DFT results

| Crystal | Symmetry | System | measured | Functional | Remark | Result |
|---|---|---|---|---|---|---|
| CdSn₂Se₂Te | C2, No. 5 | C2 order with 50% unlike pairs | - | WC | doubtful: it includes the strain energy of another functional's geometry | energy relative to the Imm2 order -0.872 meV/atom |
| WMoS₂Se₂ | - | two-dimensional structure, +1.6% biaxial strain in its plane | - | PBEsol | - | ionization potential 5.59 eV |
| B2 TiRu | Pm-3m | - | - | r2SCAN+SOC | - | bulk modulus 229 GPa |
| Cd₂Zn₃S₃Se₂ | R3m, No. 160 | - | - | LDA | - | volume 22.1 Å³ per atom |
| Mn₂SeSO₈ | Amm2, No. 38 | +1% biaxial strain in the (001) plane | - | PBE | - | net magnetic moment 0.83 μB per atom |
| Pb₂SO₅ | C2/m, No. 12 | -2% uniaxial strain along [010] | Pb2SO5 (C2/m): a = 13.746, b = 5.696, c = 7.066 Å (on the paper's own axes); unstrained Pb2SO5 (lanarkite, C2/m): density 6.92 g/cm³ (single crystal, flotation) | PBE | - | lattice constant a 14.09 Å; lattice constant b 5.691 Å; lattice constant c 7.223 Å; density 6.641 g/cm³; mean distance to the nearest neighbour 1.809 Å; shortest distance from Pb to its first shell of neighbours 2.309 Å |
| GaAlN₂ | P3m1, No. 156 | - | - | PBEsol | - | static dielectric constant 9.4 |
| NiAl₂In | P2/m, No. 10 | -2.4% biaxial strain in the (001) plane | - | PBE | - | longest distance from In to its first shell of neighbours 2.983 Å; strain normal to the (001) plane 1.923 % |
| PbGe₂ZrTe₅ | P3m1, No. 156 | - | - | rev-vdW-DF2 | - | volume 30.3 Å³ per atom |
| BaPbHf₂O₆ | P4/mmm, No. 123 | at 2.5 GPa | - | PBE | - | computed smallest direct gap 3.642 eV |
| TaNbO₅ | Pmn2₁, No. 31 | +1% uniaxial strain along [001] | - | PBE | - | energy relative to the unstrained cell 0.866 meV/atom; uniaxial stress, positive in tension 2.067 GPa |
| NbP | I4₁md, No. 109 | -0.5% biaxial strain in the (001) plane | unstrained NbP (I41md): highest zone-centre phonon 391 cm⁻¹ (single crystal, Raman at room temperature) | PBEsol | without LO-TO splitting | highest zone-center phonon frequency 392 cm⁻¹ |